First-principles data

Experiment gives Re (P63/mmc) at ambient pressure a volume of 14.71 Å³/atom (diffraction). EAM (force field) predicts that hcp Re (P63/mmc) (at 5 GPa) has an atomic volume of 14.5 Å3/atom.

DFT-PBE gives rhombohedral Ag$_{2}$HN (R3m) an atomic volume of 13.8 Å3/atom.